DFT results

At the r2SCAN level, CsCuZrSe$_{3}$ (space group Cmcm, No. 63) shows an a of 3.930 Å, a unit-cell parameter b of 16.11 Å and a c of 10.26 Å. In experiments on it, a = 3.903 Å (153 K, on the paper's own axes). According to HSE06, O substituting for Cl (site 2 of 2) in Rb4AuICl2 (space group P2/m) (1 in 8) has an a of 8.475 Å, a unit-cell parameter b of 4.882 Å, a c of 8.546 Å, an average distance from the impurity site to the 6 nearest atoms of 3.218 Å and an atomic volume change ΔΩ/Ω$_{0}$ of -1.675 %. According to r2SCAN, Y2PtSi3 (space group P6/mmm) has an a of 8.099 Å and a c of 4.117 Å. According to r2SCAN, Cu substituting for Au (next to 9 Au, 1 La and 4 Zn) in LaAu7Zn5 (space group C2) (1 in 14) has an a of 10.47 Å, a unit-cell parameter b of 9.182 Å, a c of 5.223 Å, an average distance from the impurity site to the 14 nearest atoms of 3.014 Å and an atomic volume change ΔΩ/Ω$_{0}$ of -1.079 %. According to r2SCAN, BaAu$_{2}$O$_{2}$ (space group I4$_{1}$/amd, No. 141) has an a of 6.005 Å and a c of 10.62 Å. At the r2SCAN level, RbMoCl$_{6}$ (space group R$\bar{3}$m, No. 166) shows an a of 9.523 Å, a c of 8.603 Å, a theoretical density of 2.906 g/cm3, an average nearest-neighbor distance ⟨d$_{NN}$⟩ of 2.483 Å and an average distance from Mo to its 6 nearest neighbors of 2.335 Å. At the r2SCAN level, ordered AlP$_{0.5}$As$_{0.25}$Sb$_{0.25}$ (space group P3m1, No. 156) shows an a of 4.017 Å and a c of 13.27 Å. According to r2SCAN, a cadmium-on-zinc substitution (Cd$_{\mathrm{Zn}}$) (next to 5 Ir, 1 Sr and 4 Zn) in SrIr$_{5}$Zn$_{7}$ (space group C2, No. 5) (site fraction 1/14) has an a of 10.40 Å, a unit-cell parameter b of 8.633 Å, a c of 5.500 Å, an average distance from the impurity site to the 10 nearest atoms of 2.839 Å and an atomic volume change ΔΩ/Ω$_{0}$ of 1.236 %. According to HSE06, Zr substituting for Sn in Cu2ZnSnS4 (space group I-42m) (1 in 4) has an a of 5.452 Å, a c of 10.89 Å, an average distance from the impurity site to the 4 nearest atoms of 2.423 Å and an atomic volume change ΔΩ/Ω$_{0}$ of 0.201 %. According to r2SCAN, an indium-on-magnesium substitution (In$_{\mathrm{Mg}}$) (site 2 of 3) in Mg$_{7}$Sb (space group P$\bar{6}$m2, No. 187) (site fraction 1/42) has an a of 6.267 Å, a c of 5.348 Å, an average distance from the impurity site to the 12 nearest atoms of 3.221 Å and an atomic volume change ΔΩ/Ω$_{0}$ of 0.528 %. According to r2SCAN, Ti$_{2}$MoNi (space group P4/mmm, No. 123) has an a of 3.112 Å, a c of 6.019 Å, a theoretical density of 7.131 g/cm3, an average nearest-neighbor distance ⟨d$_{NN}$⟩ of 2.662 Å and a minimum atomic pair distance r$_{min}$ of 2.658 Å. According to r2SCAN, an aluminum-on-arsenic substitution (Al$_{\mathrm{As}}$) (site 2 of 2) in Ca$_{8}$As$_{5}$S (space group I$\bar{4}$, No. 82) (site fraction 1/10) has an a of 8.912 Å, a c of 9.062 Å and an atomic volume change ΔΩ/Ω$_{0}$ of 2.802 %.